compound	symmetry	system	functional	result	experiment
Cu2CdPbSeS3	P1	-	SevenNet-l3i5 (machine-learned potential)	volume 23 Å³ per atom	-
C9H10P2	P2_1, No. 4	-	HSE06+D3	mean distance from the P site to its first shell of neighbours 1.413 Å	-
SnGe3Se3Te	Amm2	+2% biaxial strain in the (100) plane	SevenNet-l3i5 (machine-learned potential)	energy relative to the unstrained cell 3.950 meV/atom; mean in-plane stress, positive in tension 1.211 GPa	-
TaNbW6S12Se4	Imm2, No. 44	-	GFN1-xTB (tight binding)	density of states within about 0.4 eV of the Fermi level 0.378 states/eV per atom	-
CS2	Cmce	at 1 GPa	HSE06+D3	lattice constant b 5.304 Å; lattice constant c 9.123 Å; density 1.686 g/cm³; mean distance to the nearest neighbour 1.541 Å; shortest distance from C to its first shell of neighbours 1.541 Å; longest distance from C to its first shell of neighbours 1.541 Å	CS2 (Cmce): a = 6.344, b = 5.524, c = 8.997 Å (single crystal, 143 K, single-crystal X-ray diffraction, on the paper's own axes); CS2 (Cmce) at ambient pressure: density = 1.554 g/cm³
CuC2N3	Cmcm	+2.4% shear strain between [001] and [100]	DD-RSH-CAM	onset of strong absorption (10 per μm) 5.106 eV; reflectance at 589 nm 10.73 %; refractive index at 589 nm 1.974; extinction coefficient at 589 nm 0.000; refractive index at 193 nm 2.195; extinction coefficient at 193 nm 0.958	-
Hg2Sn2SeTe3	C2/m, No. 12	-	DFT (r2SCAN)	formation energy -0.2 eV per atom	-
O2BrF	Cc	-	PBEsol+D3	formation energy -0.3 eV per atom	-